Simulation summary

formula & symmetry & case & functional & mean atomic volume [Å³/atom] & measured \\
\hline
Li4Sn2Se3STe2 & P1 & - & MACE-MPA-0+D3(BJ) (machine-learned potential) & 25.8 & - \\
indium gallium arsenide InGa3As4 & P-43m, #215 & - & HSE06 hybrid DFT & 24.2 & - \\
HgNaSbTe4 & I-4, #82 & - & DFT (PBEsol) & 37.7 & - \\
magnesium silver gallium telluride Mg2AgGaTe4 & I-42m, #121 & uniaxial [001] strain of +4.5% & DFT (PBEsol) & 31.9 & - \\
La2N & P4/mmm & - & TM & 23.8 & - \\
chromium nitride Cr6N & P-31m, #162 & - & r2SCAN meta-GGA & 10.7 & - \\
zirconium titanium carbide Zr2TiC & P-6m2, #187 & - & HISS & 17.1 & - \\
intermetallic WPd3 & I4/mmm, #139 & under an applied pressure of 5 GPa & DFT (PBEsol) & 14.3 & - \\
intermetallic TiMo7 & P4/mmm, #123 & - & HSE06 hybrid DFT & 15.4 & - \\
magnesium cadmium sulfide MgCdS2 & R3m, #160 & uniaxial [0001] strain of -0.5% & r2SCAN meta-GGA & 23.9 & - \\
strontium calcium zinc chloride SrCaZn2Cl8 & I-4, #82 & - & r²SCAN+D3(BJ)-ATM & 24.0 & - \\
ScSbO4 & P21/c & - & PET-OMAD-S (machine-learned potential) & 11.9 & - \\
intermetallic Lu2In & P6_3/mmc, #194 & - & DFT (PBEsol) & 25.1 & - \\
intermetallic ZrTa3Cr8 & P-4m2, #115 & - & DFT (PBEsol) & 13.7 & - \\
C54 titanium disilicide & Fddd, #70 & (001) in-plane biaxial strain of -1.2% & MS-PBEl & 13.8 & unstrained TiSi2 (Fddd): volume = 14.14 Å³/atom (diffraction) \\
zinc oxide (ZnO) & P6_3mc, #186 & - & LDA+U & 10.2 & - \\